PBE predicts that Sr2HfRuO6 (C2/m) has a volume per atom of 13 Å3/atom.
PBE predicts that C15 Be2Cu has a volume per atom of 9 Å3/atom.
PBE gives MgAgAl2 (P-6m2) (at 6 GPa) a volume per atom of 21 Å3/atom.
PET-OMat-S (machine-learned potential) predicts that MnP-type NiSi (+0.8% biaxial strain in the (001) plane) (remark: doubtful: it relaxed to a cell whose proportions differ from the given one's by over 8%) has a volume per atom of 12 Å3/atom. Experimentally, unstrained NiSi (Pnma) has a volume of 12.15 Å³/atom (diffraction).
PET-OMAD-S (machine-learned potential) predicts that ScGa3Al2N6 (Cm) (+1.5% uniaxial strain along [100]) has a volume per atom of 12 Å3/atom.
PET-OMAD-S (machine-learned potential) gives WVSi2 (Pmm2) (+1.2% biaxial strain in the (010) plane) a volume per atom of 14 Å3/atom.
PET-OMAD-S+D3(BJ) (machine-learned potential) predicts that BiAsSb6Se12 (Pm) (-0.5% biaxial strain in the (001) plane) has a volume per atom of 25 Å3/atom.
PBEsol gives EuMg2Bi2 (P-3m1) (+2.4% biaxial strain in the (0001) plane) a volume per atom of 31 Å3/atom. As measured, unstrained EuMg2Bi2 (P-3m1) has a volume of 30.90 Å³/atom (173 K, diffraction).
PBE+U predicts that AgFeMo2O8 (P2/c) has a volume per atom of 12 Å3/atom.
PET-OMat-S (machine-learned potential) gives TlGaBi2 (P3m1) a volume per atom of 38 Å3/atom.
PBEsol gives InGa3Al2Sb6 (Cm) a volume per atom of 30 Å3/atom.
PBEsol gives CsSnIBr2 perovskite (P4/mmm) (-2% uniaxial strain along [110]) a volume per atom of 41 Å3/atom.
PBE predicts that LiAgSn (P63/mmc) has a volume per atom of 20 Å3/atom.
rev-vdW-DF2 predicts that rock-salt HfN has a volume per atom of 12 Å3/atom. In the lab, it shows a volume of 11.53 Å³/atom (diffraction).
SevenNet-0 (machine-learned potential) gives PdNi3Ag2Sn2 (Pm) (-0.75% biaxial strain in the (010) plane) a volume per atom of 15 Å3/atom.
r²SCAN gives TaGe (F-43m) a volume per atom of 25 Å3/atom.
PBEsol gives Sn3SeTe2 (P-3m1) a volume per atom of 29 Å3/atom.
GFN1-xTB (tight binding) predicts that Ga3AlAs4 (R3m) (+3% uniaxial strain along [1-100]) has a volume per atom of 24 Å3/atom.
LDA gives Zn3S2Se (Cm) (Imm2 order) a volume per atom of 20 Å3/atom.
LDA gives Ge3S2Se (P2/m) a volume per atom of 19 Å3/atom.
PBEsol predicts that Al2PAs (Cm) has a volume per atom of 22 Å3/atom.
LDA gives Si2GeSn (P-4m2) (+1% biaxial strain in the (110) plane) a volume per atom of 24 Å3/atom.
PET-OMat-S (machine-learned potential) gives GeO2 (C2221) a volume per atom of 17 Å3/atom. As measured, GeO2 (P42/mnm) has a volume of 9.26 Å³/atom (diffraction).
AM05 gives calcite-type ZnCO3 (-3.6% uniaxial strain along [0001]) a volume per atom of 9 Å3/atom. Measurements on unstrained ZnCO3 (R-3c) find a volume of 9.39 Å³/atom (diffraction).